orthorhombic MnFe$_{2}$Ni$_{3}$ (Pmma), +1.5% uniaxial strain along [001] by DFT-PBE -> lattice parameter a 5.026 Å, b lattice parameter 2.509 Å, unit-cell parameter c 10.88 Å, volumetric mass density 8.295 g/cm^3, average nearest-neighbor distance 2.505 Å, shortest center-to-vertex distance in the Mn coordination polyhedron 2.509 Å
BiCl3 (Pm-3m), +2% biaxial strain in the (001) plane by GLLB-SC -> calculated minimum vertical band gap 2.432 eV
rock-salt niobium carbide by DFT-PBE -> mean atomic volume 11.3 Å³ per atom; vs experiment: volume = 11.16 Å³/atom (diffraction)
tetragonal ordered Sc$_{0.5}$Al$_{0.5}$N (P4/mmm) by DFT-r2SCAN -> formation energy from the elements -1.62 eV/atom
orthorhombic Cd$_{3}$CoMn$_{8}$O$_{16}$ (C222) by DFT-r2SCAN -> net spin moment 0.11 μB per atom
rhombohedral Ta$_{4}$Nb$_{3}$C$_{7}$ (R-3m) by DFT-PBEsol -> electronic density of states near the Fermi level (within about 0.4 eV) 0.334 states/eV per atom
LaZn3PAs2 (P-6m2) by PET-MAD-S 1.6 (machine-learned potential) -> elastic stiffness constant C$_{11}$ 70.37 GPa, elastic stiffness constant C$_{12}$ 47.44 GPa, elastic stiffness constant C$_{13}$ 10.57 GPa, elastic stiffness constant C$_{33}$ 180.8 GPa, elastic stiffness constant C$_{44}$ -1.38 GPa
AgCuGa (I4mm) by DFT-PBEsol -> volumetric mass density 9.283 g/cm^3, average nearest-neighbor distance 2.598 Å, lattice parameter a 3.151 Å, unit-cell parameter c 8.691 Å, ⟨d⟩ from the Ga site to its 14 NNs 2.828 Å
ZrNbSi2 (Pmc21) by PET-OMAD-S (machine-learned potential) -> mean atomic volume 16.1 Å³ per atom
monoclinic PbZn$_{3}$Se$_{2}$Te$_{2}$ (Cm), +2.4% biaxial strain in the (010) plane by SevenNet-l3i5+D3(BJ) (machine-learned potential) -> mean atomic volume 28.7 Å³ per atom
tetragonal In$_{2}$MnPbTe$_{4}$ (I-42m) by PET-OMat-S (machine-learned potential) -> mean atomic volume 31.4 Å³ per atom
tetragonal Ba$_{2}$ZrTiO$_{6}$ (P4/mmm) by DFT-PBEsol -> mean atomic volume 13.5 Å³ per atom
orthorhombic Al$_{3}$PAs$_{2}$ (Cmc2$_{1}$), +3% uniaxial strain along [010] by PET-OMat-S (machine-learned potential) -> total energy per atom referenced to zero strain 6.838 meV per atom, uniaxial stress (+ tensile, − compressive) 3.249 GPa
rhombohedral Zr$_{4}$MoC$_{5}$ (R-3m), +2.4% uniaxial strain along [0001] by DFT-PBEsol -> calculated band gap E$_{g}$ 0.00 eV
trigonal Au$_{5}$Ag$_{6}$Al$_{3}$ (P3m1) by DFT-PBEsol -> mean atomic volume 16.5 Å³ per atom
Ni4SiGe3 (Pm) by DFT-PBEsol -> electronic density of states near the Fermi level (within about 0.2 eV) 0.293 states/eV per atom
Cd2SeTe (P-4m2), +3% biaxial strain in the (001) plane by optB88-vdW -> calculated minimum vertical band gap 0.189 eV
In$_{6}$TeS$_{2}$Se$_{3}$, 2D form, -1.2% biaxial strain in its plane by HSE06@PBE (remark: doubtful) -> electron affinity χ 4.02 eV
defect chalcopyrite HgAl$_{2}$S$_{4}$, on the lattice of HgGa2S4 by AM05 -> average electron effective mass 0.26 mₑ
trigonal YLaAl$_{2}$O$_{6}$ (P-3m1) by HSE06@PBE -> calculated minimum vertical band gap 5.434 eV
monoclinic Co$_{6}$HfZr$_{2}$Si$_{6}$ (C2/m), +0.8% biaxial strain in the (001) plane by DFT-PBEsol -> mean atomic volume 13.2 Å³ per atom
orthorhombic Mn$_{2}$Fe$_{3}$Ni$_{7}$ (Fmmm), +1% biaxial strain in the (001) plane by DFT-r2SCAN -> net spin moment 1.71 μB per atom
monoclinic TiNbN$_{2}$ (C2/m), +0.8% uniaxial strain along [100] by PET-OMAD-S (machine-learned potential) -> mean atomic volume 10.0 Å³ per atom
trigonal MgZn$_{2}$O$_{3}$ (P3m1), +1.2% biaxial strain in the (0001) plane by DFT-PBEsol -> calculated minimum vertical band gap 1.151 eV; vs experiment: MgZn2O3 (alloy, P63mc): band gap = 3.99 eV (film, optical transmission)